Simulation summary

Within r²SCAN, Ir$_{4}$Ge$_{3}$B (Pm, No. 6) is found to have a mean atomic volume of 14.3 Å³/atom. Within r²SCAN, the copper tin sulfide Cu$_{8}$SnS$_{6}$ (Pmn2$_{1}$, No. 31) (no spin) is found to have a mean atomic volume of 18.6 Å³/atom. In2SiO5 (P-1) was studied in r²SCAN, where its mean atomic volume equals 12.3 Å³/atom. Within r2SCAN+rVV10, ZnSiO$_{3}$ (Pnma, No. 62) is found to have a mean atomic volume of 10.2 Å³/atom. In experiments on ZnSiO3 (C2/c), the volume is 11.05 Å³/atom (diffraction). Within r²SCAN, the scandium chromium oxide Sc$_{3}$CrO$_{6}$ (R-3, No. 148) is found to have a mean atomic volume of 11.3 Å³/atom. Within r2SCAN+rVV10, Ti3O (P-31c) is found to have a mean atomic volume of 13.4 Å³/atom. Experiment gives it a volume of 13.72 Å³/atom (diffraction). Within r2SCAN+rVV10, γ-P$_{3}$N$_{5}$ (Imm2, No. 44) is found to have a mean atomic volume of 9.2 Å³/atom. Experimentally, P3N5 (Imm2) has a volume of 9.25 Å³/atom (diffraction). the ytterbium iron germanide YbFe$_{2}$Ge$_{2}$ (I4/mmm, No. 139) was studied in r²SCAN, where its mean atomic volume equals 16.8 Å³/atom. Ti$_{3}$W$_{2}$NiCu$_{3}$ intermetallic (Cmcm, No. 63) was studied in r²SCAN, where its mean atomic volume equals 13.9 Å³/atom. GeTa$_{2}$O$_{6}$ (Cc, No. 9) was studied in r²SCAN, where its mean atomic volume equals 12.8 Å³/atom. Within r²SCAN, the calcium lead oxide Ca$_{5}$Pb$_{2}$O$_{8}$ (Immm, No. 71) is found to have a mean atomic volume of 15.3 Å³/atom. LiBa$_{2}$IO$_{6}$ (Fm-3m, No. 225) was studied in r²SCAN, where its mean atomic volume equals 13.8 Å³/atom.